Computed values

1. CaRhSi (P4/nmm), (100) surface, 6.1 Å film: HISS theoretical band gap 0.00 eV
2. monoclinic BaCo2O3 (P2/m): LDA theoretical band gap 0.00 eV
3. BaMg2AsBi (Cm): r2SCANh theoretical band gap 1.36 eV
4. monoclinic Hf4Se5Te3 (Pm), 2D sheet, 1 layer: HSE06+D3(BJ) theoretical band gap 0.54 eV
5. monoclinic Cu2ZnGa2Se4S (Cm): HSE06 theoretical band gap 1.07 eV
6. Cs2MnBr6, slab model of the (111) surface, about 12 Å thick (on the ordered crystal's own axes): PBEsol+DMFT theoretical band gap 1.35 eV
7. orthorhombic TiIrGe(010) (Pnma), 7.9 Å film: HSE06 theoretical band gap 0.31 eV; vs experiment: bulk TiIrGe (Pnma): band gap = 0 eV (a metal, no gap)
8. In2SbSe (P4/mmm): LDA theoretical band gap 0.00 eV
9. tetragonal Ti3Ag(100) (P4/nmm), 5.7 Å film: HSE06 theoretical band gap 0.00 eV
10. monoclinic Pd2SiGeSe6 (Cm): mTASK theoretical band gap 1.57 eV
11. CsRu2P2 (I4/mmm): BEEF-vdW theoretical band gap 0.00 eV
12. tetragonal CrCo5Ga4(110) (P4/mmm), 4.0 Å film: HSE06 theoretical band gap 0.00 eV
13. triclinic ZnAlGaSeTe3 (P1): HSE06 theoretical band gap 2.24 eV
14. tetragonal CoPtNi2(100) (I-4m2), 7.2 Å film: HISS theoretical band gap 0.00 eV
15. orthorhombic SrAu2SnS4 (I222): optB86b-vdW theoretical band gap 0.68 eV
16. orthorhombic EuI2(100) (Pnma), 12.1 Å film: HSE06 theoretical band gap 3.31 eV